{"formula": "SiP", "sg": "P-3m1, #164", "case": "neutral silicon interstitial, cell size N_atoms = 36", "xc": "HSE06+D3(BJ)", "calculated widest gap near the Fermi level [eV]": 0.520, "calculated gap between filled and empty levels [eV]": 0.000, "experimental value": "undoped SiP (Cmc21): band gap = 1.71 eV"}
{"formula": "(110) AuGa surface", "sg": "Pnma, #62", "case": "film thickness 4.7 Å", "xc": "SG4", "density of states within about 0.2 eV of the Fermi level [states/eV per atom]": 0.401}
{"formula": "VTaO4", "sg": "C2/m, #12", "case": "neutral vacant oxygen site (site 2 of 4), cell size N_atoms = 36", "xc": "r²SCAN", "mean outward shift of the defect site's first shell of neighbours [Å]": 0.408, "largest shift of a host atom [Å]": 0.487}
{"formula": "(10-10) AuRhO2 surface", "sg": "P63/mmc, #194", "case": "film thickness 10.6 Å", "xc": "r²SCAN", "surface energy [J/m²]": 1.22}
{"formula": "Mg4PdZn2", "sg": "R-3m, #166", "xc": "GGA-PBEsol", "volume [Å³ per atom]": 18.2}
{"formula": "(100) Au8Zn2Sn surface", "sg": "C2/m, #12", "case": "film thickness 21.2 Å", "xc": "r2SCAN+SOC", "remark": "doubtful: it includes the strain energy of another functional's geometry", "surface energy [J/m²]": 0.93}
{"formula": "TaMnFeSn", "sg": "F-43m, #216", "case": "neutral vacant manganese site, relative to the pure elements, supercell of 32 atoms", "xc": "GGA-PBEsol", "remark": "doubtful: the cells may differ in a second way, such as a distortion that only some of them made, so their differences needn't come from the stated change", "formation energy [eV]": 0.29}
{"formula": "ScTi3Co2Ni6", "sg": "Cm, #8", "xc": "SOGGA", "remark": "doubtful: it includes the strain energy of another functional's geometry", "formation energy [eV per atom]": -0.38}
{"formula": "CaMgHg2Zn3S7", "sg": "Cm, #8", "xc": "HSE", "density [g/cm³]": 4.502, "mean distance to the nearest neighbour [Å]": 2.410, "lattice constant a [Å]": 29.26, "lattice constant b [Å]": 4.028, "lattice constant c [Å]": 5.650, "β of the conventional cell [°]": 101.0}
{"formula": "CaRh6As4", "sg": "P-6m2, #187", "case": "neutral vacant rhodium site (4-fold site), cell size N_atoms = 33", "xc": "HSE", "density of states within about 0.4 eV of the Fermi level [states/eV per atom]": 0.341}
{"formula": "LiRuBi2O6", "sg": "R3, #146", "case": "neutral vacant bismuth site (site 1 of 2), relative to the pure elements, supercell of 30 atoms", "xc": "LDA", "remark": "not the ground state; doubtful: it includes the strain energy of another functional's geometry", "formation energy [eV]": 3.89}
{"formula": "ordered Hf0.5Ti0.5NiGe", "sg": "Cm, #8", "xc": "HSE", "volume [Å³ per atom]": 15.5}
{"formula": "Zr7TiN8", "sg": "P4/mmm", "case": "Hf substituting for Zr (site 2 of 3), 1 in 14", "xc": "OFR2", "density of states within about 0.4 eV of the Fermi level [states/eV per atom]": 0.345}
{"formula": "(110) Al2NP surface", "sg": "Pmc21, #26", "case": "film thickness 15.1 Å", "xc": "PET-OMAD-S+D3(BJ) (machine-learned potential)", "surface energy [J/m²]": 1.29}
{"formula": "GdFeSi", "sg": "P4/nmm, #129", "xc": "r²SCAN", "density of states within about 0.4 eV of the Fermi level [states/eV per atom]": 0.734, "spin polarisation near the Fermi level [%]": 0.63, "largest spin moment on one atom [μB]": 7.277}
{"formula": "tetragonal SiS2", "sg": "I-42d", "case": "Li substituting for Si, 1 in 8", "xc": "r2SCAN0", "calculated gap between filled and empty levels [eV]": 2.745, "net spin moment of the cell [μB]": 1, "largest spin moment on one atom [μB]": 0.353}
{"formula": "PdAl2", "sg": "Fm-3m, #225", "xc": "GGA-PBEsol", "formation energy [eV per atom]": -0.62}
{"formula": "Nb5Ge2Sb", "sg": "I4/mcm, #140", "case": "neutral antimony-on-niobium antisite defect (11-fold site), cell size N_atoms = 32", "xc": "GGA-PBEsol", "remark": "doubtful: it relaxed to a cell whose proportions differ from the given one's by over 8%", "density of states within about 0.4 eV of the Fermi level [states/eV per atom]": 0.556}
{"formula": "Rb9BaCu2Sb4", "sg": "P1, #1", "case": "pair in the middle configuration", "xc": "LDA", "remark": "doubtful: it includes the strain energy of another functional's geometry", "interaction energy of the pair (negative for attraction) [eV]": -0.466}
{"formula": "Zr5AgIn4", "sg": "P4/mmm, #123", "xc": "optB88-vdW", "density of states within about 0.2 eV of the Fermi level [states/eV per atom]": 0.664}
{"formula": "Heusler HfAu2In", "case": "indium-site zinc, 1/8 substitution", "xc": "HSE", "density of states within about 0.4 eV of the Fermi level [states/eV per atom]": 0.224}
{"formula": "(10-11) Co2Al3 surface", "sg": "R-3m, #166", "case": "film thickness 4.7 Å", "xc": "LDA", "density of states within about 0.2 eV of the Fermi level [states/eV per atom]": 0.735, "largest spin moment on one atom [μB]": 1.629}
{"formula": "HfAt4", "sg": "P-1", "case": "Zr substituting for Hf, 1 in 6", "xc": "HISS", "calculated widest gap near the Fermi level [eV]": 2.538, "calculated gap between filled and empty levels [eV]": 2.538}
{"formula": "(100) ordered Sr0.8Ca0.2S surface", "sg": "I4/mmm, #139", "case": "film thickness 8.4 Å", "xc": "GGA-PBEsol", "surface energy [J/m²]": 0.87}
{"formula": "TiAl3-type Pd3In", "sg": "I4/mmm, #139", "case": "palladium-site calcium (site 2 of 2), 1/24 substitution", "xc": "r²SCAN", "substitution energy [eV]": -0.25}
{"formula": "YAu5", "sg": "F-43m, #216", "case": "neutral vacant gold site (6-fold site), 24-atom supercell, Y-rich conditions", "xc": "GGA-PBEsol", "formation energy [eV]": -0.20}
{"formula": "YScAgCu", "sg": "F-43m, #216", "xc": "SevenNet-l3i5 (machine-learned potential)", "volume [Å³ per atom]": 20.9}
{"formula": "BaPtZnIn", "sg": "R3m, #160", "case": "platinum-site aluminum, 1/8 substitution", "xc": "r²SCAN", "substitution energy [eV]": 1.46}
{"formula": "Pb3HfZr2O9", "sg": "P3m1", "xc": "HSE", "calculated widest gap near the Fermi level [eV]": 4.199, "calculated gap between filled and empty levels [eV]": 4.199}
{"formula": "Zr5AgSn3", "sg": "P63/mcm, #193", "case": "neutral vacant zirconium site (14-fold site), relative to the pure elements, supercell of 36 atoms", "xc": "PET-OMat-S (machine-learned potential)", "formation energy [eV]": 2.57}
{"formula": "CuTa2O6", "sg": "P-1, #2", "xc": "r2SCAN+rVV10", "remark": "not the ground state; doubtful: it includes the strain energy of another functional's geometry", "formation energy [eV per atom]": -2.54}
{"formula": "WPt6Au", "sg": "P4/mmm, #123", "case": "gold-site copper, 1/4 substitution", "xc": "r²SCAN", "lattice constant a [Å]": 3.965, "lattice constant c [Å]": 7.822, "mean distance from the doped site to its 12 nearest neighbours [Å]": 2.791, "change in volume per atom [%]": -1.066}